lithium iridium silicide (Li₂IrSi₃) in No. 194, (10-10)-oriented surface, slab thickness = 12.9 Å | r2SCAN+SOC | density of electronic states g(E) within roughly 0.2 eV on either side of the Fermi level: 0.254 states/eV per atom
LaCo4B4 in P42/n, (001) surface, 5.6 Å film | WC (remark: doubtful: it includes the strain energy of another functional's geometry) | surface energy γ: 2.90 J/m²
tantalum molybdenum niobium carbide (Ta₉MoNb₂C₆) in No. 156, well-separated dopants | BEEF-vdW | density of electronic states g(E) within roughly 0.4 eV on either side of the Fermi level: 0.341 states/eV per atom
tungsten vanadium oxide (WVO₄) in No. 113, Nb substitutional on W, 12.5% Nb doping | PBEsol (remark: doubtful: the cells may be in different spin or electronic states, so their differences needn't come from the stated change) | total spin magnetic moment of the cell: 4.056 μ_B
Cd₅MgS₅Se in No. 156 | LMBJ | calculated largest E_g near the Fermi energy: 2.312 eV | calculated energy of the lowest unoccupied state relative to the highest occupied state: 2.312 eV
RbHS in Cmcm, neutral Rb vacancy, 24-atom cell | optB88-vdW (remark: doubtful: the moment doesn't fit the electron count, so bands are partly filled on this k-mesh) | total spin magnetic moment of the cell: 0.793 μ_B | largest single-site spin moment (m_max): 0.113 μ_B
NiPS in P21/c, (100) surface, 11.0 Å film | r2SCAN | vacuum work function: 5.06 eV
niobium palladium silicide (Nb₂PdSi₂) in No. 127, (100)-oriented surface, slab thickness = 9.6 Å | r2SCAN | ⟨d_NN⟩: 2.467 Å | z_max − z_min of the slab's atomic positions: 8.249 Å | shortest interatomic distance: 2.326 Å
Sc4HfPd5 in P4/mmm | HSE06 (remark: doubtful: it includes the strain energy of another functional's geometry) | formation energy: -0.99 eV per atom
Sc₄Li₂Al₃Ga intermetallic in No. 38 | WC | density of electronic states g(E) within roughly 0.4 eV on either side of the Fermi level: 0.773 states/eV per atom
Ga₅In₂As₆Sb in No. 160, neutral O interstitial, cell size N_atoms = 42 | HSE06 | calculated largest E_g near the Fermi energy: 0.445 eV | calculated energy of the lowest unoccupied state relative to the highest occupied state: 0.445 eV
1T-HfSe2 in P-3m1, In substituting for Hf, 5.56% In | rVV10 | calculated largest E_g near the Fermi energy: 0.397 eV | calculated energy of the lowest unoccupied state relative to the highest occupied state: 0.000 eV [observed: undoped HfSe2 (P-3m1): band gap 1.1 eV]